DFT results

ordered Hf$_{0.5}$Ti$_{0.5}$SiS$_{4}$ [I$\bar{4}$m2]
functional: r2SCAN0
remark: doubtful: it includes the strain energy of another functional's geometry
energy relative to the composition-weighted average of HfSiS$_{4}$ and TiSiS$_{4}$ in their I41/amd forms: 7.873 meV atom⁻¹

L21 TiCu$_{2}$Al
functional: r2SCAN meta-GGA
atomic volume: 13.4 Å^3/atom
experiment: volume 13.66 Å³/atom (diffraction)

YCuZnAl$_{2}$ [I4mm]
functional: DFT (PBEsol)
compression modulus: 96 GPa

YSc$_{2}$Al$_{3}$N$_{6}$ [P$\bar{3}$m1]
functional: r2SCAN+rVV10
hole conductivity effective mass (directional harmonic mean): 0.447 m₀

TaInS2 [P-6m2], +2.4% uniaxial strain along [0001], other dimensions held
functional: TM
near-Fermi-level density of states (DOS, window half-width ≈ 0.2 eV): 0.359 states/eV per atom
Fermi velocity averaged over the Fermi surface: 5.248 10⁵ m/s
uniaxial tensile stress (negative in compression): 3.050 GPa

VCuZn6 [P4/mmm]
functional: r2SCAN meta-GGA
atomic volume: 13.4 Å^3/atom

Cs$_{2}$SeI$_{4}$ [I4/mmm], +3% biaxial strain in the (001) plane
functional: DFT-LDA
atomic volume: 46.9 Å^3/atom

ScZn$_{2}$ [Cmmm]
functional: BEEF-vdW
ΔH$_{f}$: -0.35 eV/atom

Y$_{2}$LiSi$_{2}$ [P4/mbm]
functional: DFT-LDA
atomic volume: 20.3 Å^3/atom

FePt$_{2}$Sb [I4/mmm], on the lattice of FeRh2Sb
functional: DFT (PBEsol)
average nearest-neighbor distance: 2.702 Å
average Pt-site bond length (12 nearest neighbors): 2.741 Å

Li$_{3}$AgCl$_{4}$ [R3m], -1% biaxial strain in the (0001) plane
functional: DFT (PBEsol)
softest optical mode frequency at q = 0 (negative if unstable): 22.63 1/cm
average high-frequency dielectric constant: 2.890
n$_{∞}$ (orientational average): 1.700
extraordinary minus ordinary refractive index: -0.006

TaNb$_{2}$HfN$_{4}$ [Pmm2], on the lattice of TaNb2VN4
functional: DFT (PBEsol)
bulk resistivity at room temperature: 19.1 micro-ohm cm

AlTlBiAsTe$_{4}$ [P2/m]
functional: r2SCAN meta-GGA
calculated band-gap energy: 0.00 eV

RbMgTlF$_{4}$ [I4mm]
functional: HSE06 hybrid DFT
calculated minimum vertical band gap: 5.350 eV

Sc$_{3}$HfN$_{4}$ [Cmmm]
functional: HSE06 hybrid DFT
compression modulus: 233 GPa

Pd3FeAg2 [P4/mmm]
functional: HSE12
remark: doubtful: it relaxed to a cell whose proportions differ from the given one's by over 8%
calculated band-gap energy: 0.00 eV